DFT results

| crystal | symmetry | system | observed | method | result |
|---|---|---|---|---|---|
| Sr2GaTaO6 | I4/m | - | - | r2SCAN+rVV10 | formation energy per atom -3.12 eV per atom |
| Th6Mn23-type Y6Fe23 | Fm-3m | - | volume = 15.35 Å³/atom (diffraction) | r2SCAN | volume 15.3 Å3/atom |
| AlB2-type calcium disilicide | - | (10-11)-oriented surface | - | r2SCAN | E_vac − EF 3.89 eV |
| W5N6 | P6_3/mcm | V_N⁰ | - | r2SCAN with the RPA's correction | RPA-corrected vacancy formation energy of the most electronegative element 3.01 eV |
| ZnAlON | P3m1 | - | - | r2SCAN | compression modulus 181 GPa |
| HfPtZn | Cmcm | - | - | r2SCAN | total magnetic moment per atom 0.00 μB/atom |
| FePd6 | C2/m | - | - | r2SCAN | theoretical density 11.26 g/cm³; formation energy with respect to competing phases 10 meV per atom; cohesive energy per atom 4.29 eV per atom; density of states at the Fermi level 0.74 per eV per atom |
| B-tantalum(V) oxide | - | Ta_i | - | the study of a defect in DD-RSH-CAM (with r2SCAN's lattice and size correction) | DD-RSH-CAM donor transition level below the conduction band minimum 0.86 eV; DD-RSH-CAM acceptor transition level of the defect relative to the valence band maximum 4.85 eV; distance of the deepest charge transition level from the closer band edge, calculated with DD-RSH-CAM 1.47 eV |
| InGa2As3 | Cc | (101)-oriented surface | - | r2SCAN+rVV10 | surface energy 0.78 J/m^2 |
| Ni2Ir | Immm | - | - | r2SCAN | formation energy per atom 0.02 eV per atom |
| Rb2CrO4 | Pnma | - | - | r2SCAN+rVV10 | total magnetic moment per atom 0.00 μB/atom |
| Ta2PdSe6 | C2/m | - | - | r2SCAN+rVV10 | volume 22.3 Å3/atom |